Computed values

When Si3N4 (P63/m) at ambient pressure is measured, the highest zone-centre phonon is 1047 cm⁻¹ (Raman). Calculations on willemite-II Si3N4 (P = 12 GPa) with SevenNet-0 (machine-learned potential) (remark: without LO-TO splitting) yield a highest Γ-point phonon frequency of 972 cm-1.